With DFT-r2SCAN, we obtain for GaZn2AgSe4 (Pm) (remark: without LO-TO splitting) a highest phonon wavenumber at q = 0 (without LO–TO splitting) of 275 cm^-1.
With DFT-r2SCAN, we obtain for Zr3O (R-3c) (remark: without LO-TO splitting) a highest phonon wavenumber at q = 0 (without LO–TO splitting) of 438 cm^-1.
With r²SCAN+rVV10, we obtain for Al2Se3 (Cc) (remark: without LO-TO splitting) a highest phonon wavenumber at q = 0 (without LO–TO splitting) of 423 cm^-1.
With DFT-r2SCAN, we obtain for RuZnSbO6 (P4_2nm) (remark: without LO-TO splitting) a highest phonon wavenumber at q = 0 (without LO–TO splitting) of 785 cm^-1.
With DFT-r2SCAN, we obtain for CoEuOS (P6_3mc) (remark: without LO-TO splitting) a highest phonon wavenumber at q = 0 (without LO–TO splitting) of 525 cm^-1.
Calculations on Al4MgS7 (Pmn2_1) with DFT-r2SCAN (remark: without LO-TO splitting) yield a highest phonon wavenumber at q = 0 (without LO–TO splitting) of 533 cm^-1.
With DFT-r2SCAN, we obtain for Zr2Ni2AlSb (I-42d) (remark: without LO-TO splitting) a highest phonon wavenumber at q = 0 (without LO–TO splitting) of 328 cm^-1.
With r²SCAN+U, we obtain for Cr2UO6 (P-31m) (remark: without LO-TO splitting) a highest phonon wavenumber at q = 0 (without LO–TO splitting) of 728 cm^-1.
With r²SCAN+rVV10, we obtain for CuLa3GeSe7 (P6_3) (remark: without LO-TO splitting) a highest phonon wavenumber at q = 0 (without LO–TO splitting) of 300 cm^-1.
With DFT-r2SCAN, we obtain for SrPdP (P63/mmc) (remark: without LO-TO splitting) a highest phonon wavenumber at q = 0 (without LO–TO splitting) of 301 cm^-1.
Calculations on Ca10P6O24Te (P-3) with DFT-r2SCAN (remark: without LO-TO splitting) yield a highest phonon wavenumber at q = 0 (without LO–TO splitting) of 1119 cm^-1.
With r²SCAN+U, we obtain for CrNa2F4 (P2_1/c) (remark: without LO-TO splitting) a highest phonon wavenumber at q = 0 (without LO–TO splitting) of 522 cm^-1.
With DFT-r2SCAN, we obtain for Al4As2O9 (Pbam) (remark: without LO-TO splitting) a highest phonon wavenumber at q = 0 (without LO–TO splitting) of 1002 cm^-1.
Calculations on KCsSiSeS2 (C2/m) with r²SCAN+rVV10 (remark: without LO-TO splitting) yield a highest phonon wavenumber at q = 0 (without LO–TO splitting) of 568 cm^-1.
Calculations on GaInZnSe2S2 (P1) with DFT-r2SCAN (remark: without LO-TO splitting) yield a highest phonon wavenumber at q = 0 (without LO–TO splitting) of 338 cm^-1.
With r²SCAN+rVV10, we obtain for MgK4Br6 (R-3c) (remark: without LO-TO splitting) a highest phonon wavenumber at q = 0 (without LO–TO splitting) of 229 cm^-1.
With r²SCAN+rVV10, we obtain for Ag2HgGeSe2S2 (Fmm2) (remark: has imaginary modes; without LO-TO splitting) a highest phonon wavenumber at q = 0 (without LO–TO splitting) of 354 cm^-1.
Calculations on CdZn3S4 (P-43m) with DFT-r2SCAN (remark: without LO-TO splitting) yield a highest phonon wavenumber at q = 0 (without LO–TO splitting) of 324 cm^-1.
With DFT-r2SCAN, we obtain for TaMnMg2N4 (P2/m) (remark: has imaginary modes; without LO-TO splitting) a highest phonon wavenumber at q = 0 (without LO–TO splitting) of 717 cm^-1.
With DFT-r2SCAN, we obtain for MgP4 (P2_1/c) (remark: without LO-TO splitting) a highest phonon wavenumber at q = 0 (without LO–TO splitting) of 491 cm^-1.
Calculations on Sn12SrNa10 (I-43m) with DFT-r2SCAN (remark: without LO-TO splitting) yield a highest phonon wavenumber at q = 0 (without LO–TO splitting) of 168 cm^-1.
With r²SCAN+rVV10, we obtain for GaS (R-3m) (remark: without LO-TO splitting) a highest phonon wavenumber at q = 0 (without LO–TO splitting) of 366 cm^-1. In the lab, GaS (3R rhombohedral R-3m) shows a highest zone-centre phonon of 362 cm⁻¹ (film, Raman).
With r²SCAN+rVV10, we obtain for Bi2SrBa2 (P-3m1) (remark: without LO-TO splitting) a highest phonon wavenumber at q = 0 (without LO–TO splitting) of 104 cm^-1.
With DFT-r2SCAN, we obtain for Gd2Te4O11 (C2/c) (remark: without LO-TO splitting) a highest phonon wavenumber at q = 0 (without LO–TO splitting) of 787 cm^-1.
Calculations on Ga12BaO19 (P6_3mc) with DFT-r2SCAN (remark: without LO-TO splitting) yield a highest phonon wavenumber at q = 0 (without LO–TO splitting) of 753 cm^-1.
With DFT-r2SCAN, we obtain for Cs2NaTlF6 (Fm-3m) (remark: without LO-TO splitting) a highest phonon wavenumber at q = 0 (without LO–TO splitting) of 456 cm^-1.
With r²SCAN+rVV10, we obtain for Y2BaSe4 (Pnma) (remark: without LO-TO splitting) a highest phonon wavenumber at q = 0 (without LO–TO splitting) of 230 cm^-1.
Calculations on GaSi23 (Pm-3n) with DFT-r2SCAN (remark: without LO-TO splitting) yield a highest phonon wavenumber at q = 0 (without LO–TO splitting) of 473 cm^-1.
With DFT-r2SCAN, we obtain for Zn2SiO4 (I-42m) (remark: without LO-TO splitting) a highest phonon wavenumber at q = 0 (without LO–TO splitting) of 911 cm^-1.
With DFT-r2SCAN, we obtain for La2MgO4 (I4/mmm) (remark: without LO-TO splitting) a highest phonon wavenumber at q = 0 (without LO–TO splitting) of 715 cm^-1.
Calculations on Ba3Au3O (C2/m) with DFT-r2SCAN (remark: without LO-TO splitting) yield a highest phonon wavenumber at q = 0 (without LO–TO splitting) of 355 cm^-1.
Calculations on Mo4ErNa5O16 (I4_1/a) with DFT-r2SCAN (remark: without LO-TO splitting) yield a highest phonon wavenumber at q = 0 (without LO–TO splitting) of 936 cm^-1.